* Ce2ZrO6 (space group P-3m1), +0.8% biaxial strain in the (0001) plane: HSE06 calculated E_gap 3.3 eV
* Ta2N (space group P-3m1), -3.6% uniaxial strain along [0001]: PBE D(E) averaged from about 0.2 eV below to about 0.2 eV above EF 0.347 states/eV per atom, ⟨vF⟩ 6.795 10⁵ m/s
* NiCo₂Fe₂ (space group C2/m), at 5 GPa: SevenNet-0 (machine-learned potential) cell volume per atom 10 A^3/atom
* CuMnO2 (space group P-1): PBE cell volume per atom 12 A^3/atom; vs measured: CuMnO2 (C2/m): volume 11.38 Å³/atom (diffraction)
* CoNbTe₂, 2D sheet, both in-plane lattice constants changed by +1%: PBEsol (remark: without LO-TO splitting) highest optical phonon frequency at Γ 304 cm^-1
* Zn5Se2Te3 (space group R3m), +2% biaxial strain in the (10-10) plane, other dimensions held: PBE average nearest-neighbor distance ⟨dNN⟩ 2.596 Å, d_min(Te–first shell) 2.659 Å, distance from tellurium to the furthest atom in its first coordination sphere 2.718 Å
* L12 PdCu3 (space group Pm-3m): PBE bulk modulus B0 147 GPa
* RbCsGe₂I₆ (space group Pm): PBEsol bulk modulus B0 8 GPa
* MnB₄ (space group Immm), AFM, alternating (110) planes: PBE (remark: doubtful: it includes the strain energy of another functional's geometry) E − EFM (FM-initialized reference) 50.11 meV per Mn atom
* In4TeSe2S (space group P3m1): PBE+D3(BJ) calculated density 5.406 g/cc, average nearest-neighbor distance ⟨dNN⟩ 2.672 Å, lattice constant a 4.057 Å, lattice parameter c 16.74 Å, mean In-site bond distance (CN = 4) 2.702 Å
* NbMg₁₄Ca (space group P-6m2), under biaxial strain of +1.6% in the (0001) plane: PBEsol D(E) averaged from about 0.4 eV below to about 0.4 eV above EF 0.615 states/eV per atom, strain-induced change in total energy 3.262 meV/atom, mean biaxial stress (tension positive) 1.395 GPa
* Ge₂SiN₄ (space group Cc), -1% [010] uniaxial strain: LDA electron effective mass 0.34 mₑ
* GeSiO₄ (space group C2), +4.5% [001] uniaxial strain: r2SCAN (remark: doubtful) mh* (harmonic average over directions) 3.318 mₑ, strain-induced change in total energy 1.738 meV/atom
* InTe, 2D sheet, same cell size and shape as InSe: optB88-vdW calculated E_gap 1.0 eV
* Al₃B₅N₈ (space group Pmm2), at 1.5 GPa: HSE06@PBE (remark: doubtful: the step to a band edge, which was taken from another method's bands, may not hold here) calculated minimum vertical band gap 4.932 eV
* Pd₇Se₂ (space group P2₁/c), under biaxial strain of -2.4% in the (010) plane: PBEsol cell volume per atom 15 A^3/atom; vs measured: unstrained Pd7Se2 (P21/c): volume 15.45 Å³/atom (diffraction)